DFT results

1. VCrO₂Br₂, 2D sheet: PBE+rVV10L+U (remark: doubtful: the run may have ended in a false, metastable or unconverged electronic or spin state) computed VBM–CBM gap 0.00 eV
2. CaFI in P6₃/mmc, no. 194, (112̄0) slab, 11.0-Å-thick slab: HSE06@PBE computed VBM–CBM gap 4.72 eV
3. Mg₂CdO₃ in Immm, no. 71: LDA (VWN) computed VBM–CBM gap 1.69 eV
4. AuCu₅, (001)-cut slab, around 13 Å thick, {111} surface in the parent cubic setting, substitutional Mg on the outermost Cu sites: PBE computed VBM–CBM gap 0.00 eV
5. Ge4InBiSb2Te10 in Pm: PBE0@PBE computed VBM–CBM gap 1.14 eV
6. Ga4InAs5 in I-4: PBE+D3(BJ) computed VBM–CBM gap 0.17 eV [experiment: Ga0.8In0.2As (alloy, F-43m): band gap = 1.13 eV (film, 300 K, direct; epitaxial single crystal on (100) GaAs, n = 1e17-1e18 cm-3, electroreflectance)]
7. Sb2Te3, sheet: HSE06@PBE computed VBM–CBM gap 1.15 eV
8. Pb₃Se₂Te in C2/m, no. 12, (010) slab, 20.2-Å-thick slab: PW91 computed VBM–CBM gap 0.39 eV
9. vanadyl molybdate in P4/n, no. 85, 2D sheet, 2-layer: HSE06 computed VBM–CBM gap 2.35 eV [experiment: bulk VMoO5 (P4/n): band gap = 1.6 eV (photoacoustic spectroscopy)]
10. ordered Si₁.₅Ge₁.₅N₄ in C2, no. 5: B3LYP computed VBM–CBM gap 4.86 eV
11. monoclinic hafnium oxide, (001) slab, 5.3-Å-thick slab: HSE06+D3(BJ) computed VBM–CBM gap 5.86 eV [experiment: bulk HfO2 (monoclinic, P21/c): band gap = 5.8 eV]
12. B₂NP in R3m, no. 160: PBEsol computed VBM–CBM gap 0.18 eV
13. TiCu in P-6m2, (11-20) surface, 6.8 Å film: PBE computed VBM–CBM gap 0.00 eV
14. CuPt-ordered In₀.₅Ga₀.₅As in R3m, no. 160, (112̄0) slab, 10.4-Å-thick slab: HSE03 computed VBM–CBM gap 1.20 eV [experiment: In0.5Ga0.5As (alloy): band gap = 0.8 eV (polycrystal, 100 K, direct, n = 5e16 to 2.5e18 cm-3, photoconductivity)]
15. In₂GaP₃ in Imm2, no. 44, (010) slab, 12.1-Å-thick slab: HSE06@PBE computed VBM–CBM gap 1.79 eV
16. rock-salt sodium hydride, (001) slab, 12.0-Å-thick slab: r²SCAN computed VBM–CBM gap 3.85 eV